Calculated properties

scheelite-type BaMoO<sub>4</sub> (I4<sub>1</sub>/a) by DFT (r2SCAN) → density 4.91 g/cm3, energy above the convex hull of competing phases -116 meV per atom, E<sub>coh</sub> per atom 5.93 eV per atom; vs experimental value: density = 4.975 g/cm³ (298 K)
Sr<sub>2</sub>TmInSe<sub>5</sub> (Cmc2<sub>1</sub>) by r2SCAN+rVV10 (remark: 4f moments left out) → magnetization M 0.00 μB/atom
In<sub>7</sub>Ga<sub>8</sub>Al<sub>16</sub>WO<sub>48</sub> (C2) by DFT (r2SCAN) → modulus of rigidity 66 GPa, E-modulus 169 GPa
parakeldyshite (Na<sub>2</sub>ZrSi<sub>2</sub>O<sub>7</sub>), neutral O-site vacancy by DFT (r2SCAN) → total magnetic moment change ΔM upon vacancy formation 0.00 μB
Sr2Nb5O9 (P4/mmm), (100) surface by r2SCAN+rVV10 → surface energy 1.55 J/m2
wurtzite MgTe (P6<sub>3</sub>mc) by hybrid DFT (HSE06) → cell volume per atom 33.8 Å³/atom; vs experimental value: volume = 32.42 Å³/atom (diffraction)
sinoite (Si<sub>2</sub>ON<sub>2</sub>), As dopant on a Si site by the study of a defect (r2SCAN, against HSE06's band edges) → E<sub>form</sub> (mid-gap Fermi level, growth conditions favoring the defect) 4.40 eV
Rb4HfSe4 (P42/nmc) by r2SCAN+rVV10 → formation energy -1.50 eV per atom
orthorhombic AgInS<sub>2</sub>, Na at an interstitial site by a hydrogen-like model (on r2SCAN's band mass) (remark: a hydrogen-like estimate) → donor level below the CBM (DD-RSH-CAM) 0.02 eV, depth of the deepest CTL from the closest band edge (DD-RSH-CAM functional) 0.02 eV
AlGeTe<sub>3</sub> (R-3) by hybrid DFT (HSE06) → formation energy -0.33 eV per atom
Ta<sub>3</sub>GaC (Cmcm), dilute solid solution of yttrium by DFT (r2SCAN) → enthalpy of solution of Y 0.59 eV, heat of solution of yttrium at its solubility limit 2.45 eV, ΔV per Y atom 8.7 Å^3
Ti<sub>2</sub>GeC MAX phase(10-10) surface (P6<sub>3</sub>/mmc) by RPBE → ΔE_H (RPBE) 0.18 eV, energy of adsorption of OH (GGA-RPBE) -0.824 eV, DFT-RPBE adsorption energy of atomic hydrogen minus that of OH 1.00 eV
wurtzite GaAs (P63mc) by G0W0 from r2SCAN → calculated fundamental band gap from G₀W₀ 1.55 eV; vs experimental value: GaAs (phase not stated): band gap = 1.43 eV (low-temperature grown)
Cu<sub>2</sub>MgSnS<sub>4</sub> (I-42m) by an optimally tuned hybrid with spin-orbit coupling → calculated band gap 1.62 eV; vs experimental value: band gap = 1.6 eV
ZrPd<sub>6</sub>Zn (P4/mmm) by DFT (r2SCAN) → density 10.79 g/cm3, energy above the convex hull of competing phases 9 meV per atom, N(E<sub>F</sub>) 0.68 per eV per atom
Sc3NiGe3 (C2/m), (20-1) surface, no spin by DFT (r2SCAN) → surface energy 1.10 J/m2
In2(TeO3)3 (Pnma) by DFT (r2SCAN) → modulus of rigidity 33 GPa, E-modulus 84 GPa
MgRhBi2 (P-3m1), (0001) surface by DFT (r2SCAN) → vacuum work function 3.49 eV
ScZr<sub>3</sub>N (Pm-3m), O at an interstitial site by DFT (r2SCAN) → binding energy (BE) of one additional O atom 5.69 eV, ΔV<sub>rel</sub>(O_i) 1.2 Å^3, change in total magnetization of the cell upon insertion of one O atom 0.00 μB
Sc<sub>2</sub>(CN<sub>2</sub>)<sub>3</sub> (R-3c) by r2SCAN, averaged at 300 K, over all directions → average effective mass of holes 2.47 m0
AlVO<sub>3</sub> (R-3) by hybrid DFT (HSE06) → calculated smallest valence-to-conduction band separation at the same k-point 2.51 eV
TlNbOI<sub>4</sub>(100) surface (C2) by r2SCAN+rVV10 → surface energy 0.14 J/m2
Y<sub>4</sub>N<sub>3</sub> (R-3m), neutral N-site vacancy by DFT (r2SCAN) → total magnetic moment change ΔM upon vacancy formation -3.13 μB
In<sub>7</sub>GaAl<sub>24</sub>P<sub>32</sub> (P-43m) by r2SCANh → formation energy -0.67 eV per atom